Compound & Space group & Case & Method & Result \\
\hline
KCuFe2O4 & C2/m & - & DFT (r2SCAN) & ΔEf -1.49 eV/atom \\
Y₂GeCl₂ & R-3m & - & r²SCAN+rVV10 & magnetic moment 0.00 Bohr magnetons per atom \\
V₂SIBr & P2/m & - & r²SCAN+rVV10 & maximum local magnetic moment 2.37 Bohr magnetons; net magnetization 0.00 T; energetic preference for ferromagnetism over the lowest-lying alternative ordering -189 meV per magnetic atom \\
CrF₃ & P6₃22 & - & r²SCAN+U & calculated minimum direct band gap 3.70 eV \\
BiMnO₃ & Cc & - & r²SCAN+U+rVV10 & cell volume per atom 12.2 A^3/atom \\
La₂ThTi₂N₆ & I4/mmm & non-spin-polarized & DFT (r2SCAN) & cell volume per atom 14.2 A^3/atom \\
Li₂VO₂ & P-3m1 & - & DFT (r2SCAN) & ΔEf -2.07 eV/atom \\
chalcopyrite CuGaS₂ & - & - & a Pourbaix diagram (r²SCAN+rVV10, with tabulated energies of ions and oxides) & maximum percentage of non-O, non-H atoms lost to dissolution or gas evolution at pH 7 from −0.7 to 0.7 V 50 %; volume ratio of oxygen-containing solid products to the parent phase at its least stable potential between −0.7 and 0.7 V at pH 7 0.6; maximum Pourbaix decomposition energy at pH 7 from −0.7 to 0.7 V 1.83 eV/atom \\
LaRuSi₂ & P2₁/m & - & DFT (r2SCAN) & ΔEf -0.88 eV/atom \\
V₆ReIr & Pm-3 & - & DFT (r2SCAN) & ΔEf -0.40 eV/atom \\
GdFeNi₄Si₃ & P4/mmm & - & DFT (r2SCAN) & bulk modulus K 165 GPa \\
LiPd₂ & Fd-3m & - & DFT (PBEsol) & D_calc 7.52 g/cc; density of states at the Fermi energy 0.47 per eV per atom \\
Ba₅Mn₂Te₂F₁₀ & R-3m & - & DFT (r2SCAN) & calculated minimum direct band gap 1.84 eV \\
Ba₂Sb & P4/nmm & - & DFT (r2SCAN) & ΔEf -1.08 eV/atom \\
CaEu3PdN2 & R3m & - & DFT (r2SCAN) & ΔEf -0.86 eV/atom \\
Mg(SO3F)2·2H2O & P21/c & - & DFT (r2SCAN) & ε_elec from r2SCAN 2.03 \\
ScMoCl₆ & P2/m & - & r²SCAN+rVV10 & calculated minimum direct band gap 2.15 eV \\
ScCrN₂ & C2/m & - & a test of r²SCAN+rVV10's magnetic order (no splitting calculated) & average altermagnetic spin splitting (HSE06) 0.000 eV \\
Cs₂ThBr₆ & Fm-3m & - & DFT (r2SCAN) & cell volume per atom 40.3 A^3/atom \\
NiCoO(PO₄) & C2/c & - & DFT (r2SCAN) & cell volume per atom 10.6 A^3/atom \\
PtS₂Br₆ & P-1 & - & r²SCAN+rVV10 & D_calc 4.81 g/cc; ΔE vs. competing phases 50 meV/atom; cohesive energy 2.51 eV/atom \\
MoCoB & Pnma & - & DFT (r2SCAN) & shear modulus 195 GPa; Young's modulus 489 GPa \\
ordered CsCaBr₀.₅Cl₂.₅ & I422 & - & r²SCAN+rVV10 & calculated E_gap 5.80 eV \\
Mn2OF3 & Cmcm & - & r²SCAN+U & ΔEf -2.64 eV/atom \\